First-principles data

Li₅GaO₄ [P2/m, no. 10], with the lattice vectors of Li₅InO₄
functional: GW (G0W0 from r2SCAN)
calculated band gap: 5.4 eV

InAlS₃ [R3m, no. 160]
functional: vdW-DF2
hole mass (harmonic mean over directions): 1.048 m_e

MgCdS2 [I41/amd]
functional: LDA
energy of formation: -1.2 eV per atom

LaLuV₂O₈ [I4̄m2, no. 119], biaxially strained by +1% in the (001) plane
functional: PET-MAD-S 1.6 (machine-learned potential)
energy relative to the unstrained cell: 1.794 meV/atom
mean in-plane stress, positive in tension: 2.014 GPa

Sc₈Se₇S₅ [C2, no. 5]
functional: MACE-MPA-0 (machine-learned potential)
energy of formation: -1.8 eV per atom

Tl₃CO₃F [P6₃/m, no. 176]
functional: GGA-PBEsol
elastic constant C33: 33.11 GPa
elastic constant C44: 1.52 GPa
Poisson's ratio (Hill average): 0.373

Sr₂NH [P3̄m1, no. 164]
functional: vdW-DF-cx
calculated smallest direct gap: 1.887 eV

Ga₄PAs₃ [Pmm2, no. 25]
functional: HSE06
volume: 22 Å³ per atom

Sn₅Si₃ [P4̄3m, no. 215]
functional: GGA-PBEsol
energy of formation: 0.1 eV per atom

GeSi3 [C2/m]
functional: HSE06
calculated band gap: 1.1 eV

Ga4P3Bi [P-43m]
functional: GFN1-xTB (tight binding)
volume: 26 Å³ per atom

D019 MoIr₃
functional: optB86b-vdW
calculated band gap: 0.0 eV

antifluorite Li₂O, under uniaxial strain of -1% in the [001] direction
functional: WC
volume: 8 Å³ per atom
observed: unstrained Li2O (Fm-3m): volume = 8.26 Å³/atom (diffraction)

LiSr₂AsO [P4/mmm, no. 123]
functional: GGA-PBEsol
elastic constant C44: 44.09 GPa
Poisson's ratio (Hill average): 0.195
longitudinal speed of sound in a polycrystal: 5.146 km/s
transverse speed of sound in a polycrystal: 3.167 km/s
elastic Debye temperature: 378.9 K

wurtzite ZnS [P6₃mc, no. 186], shear strain of +3% between the [0001] and [112̄0] directions
functional: WC
energy relative to the unstrained cell: 1.413 meV/atom
shear stress: 0.802 GPa

Sn₃C [P6₃mc, no. 186]
functional: HSE06
energy of formation: 0.6 eV per atom

PdSe2 [P21/c], +1% biaxial strain in the (001) plane
functional: LDA (VWN)
calculated band gap: 0.0 eV
observed: unstrained PdSe2 (layered pentagonal, Pbca): band gap = 0.5 eV (optical transmission and reflection)

Li₃BaSr₂P₃ [R32, no. 155]
functional: r²SCAN
static permittivity: 19

RuO2 [P42/mnm], +1.5% biaxial strain in the (110) plane
functional: rSCAN
density of states within about 0.2 eV of the Fermi level: 0.532 states/eV per atom

SrPtSeO₆ [P312, no. 149]
functional: r2SCAN+D3(BJ)-ATM
mean electron mass: 1.62 electron masses

wurtzite-derived Zn₃MoN₄, biaxially strained by -3% in the (001) plane
functional: r²SCAN
energy relative to the unstrained cell: 20.63 meV/atom
mean in-plane stress, positive in tension: -9.350 GPa

NaSr₂CsCl₆ [R3, no. 146], with the lattice vectors of NaSr₂TlCl₆
functional: GGA-PBEsol
remark: without LO-TO splitting
top optical phonon: 254 cm⁻¹

La₂NiCu [Amm2, no. 38]
functional: HSE06
calculated band gap: 0.0 eV

zinc-blende BeS [F4̄3m, no. 216], at a pressure of 3 GPa
functional: GGA-PBEsol
mean electronic relative permittivity: 5.438
long-wavelength refractive index (mean over directions): 2.332
birefringence (extraordinary less ordinary index): 0.000

Sn2Se5 [C2/m]
functional: HSE06
lowest optical phonon at the zone centre (negative if imaginary): -133.7 cm⁻¹

wurtzite CdS [P6₃mc, no. 186], shear strain of +2.25% between the [0001] and [11̄00] directions
functional: GGA-PBEsol
calculated band gap: 1.1 eV
observed: unstrained CdS (P63mc): band gap = 2.5 eV

KSr₂Nb₃O₁₀ [P4/mmm, no. 123]
functional: r2SCAN+D3(BJ)-ATM
remark: doubtful
hole mass (harmonic mean over directions): 2.187 m_e

Pb₅Si₃ [Amm2, no. 38]
functional: MACE-MPA-0 (machine-learned potential)
volume: 33 Å³ per atom

NaRhS₂ [P3̄m1, no. 164]
functional: GGA-PBEsol
mean electron mass: 0.35 electron masses

SrCaAuSb [F-43m]
functional: LDA
volume: 26 Å³ per atom

Na₂SrPbI₆ [R3, no. 146]
functional: GGA-PBEsol
lowest optical phonon at the zone centre (negative if imaginary): 28.28 cm⁻¹
mean electronic relative permittivity: 4.230
long-wavelength refractive index (mean over directions): 2.057
birefringence (extraordinary less ordinary index): 0.007

CaLa2Cu [P4/mmm]
functional: WC
energy of formation: 0.0 eV per atom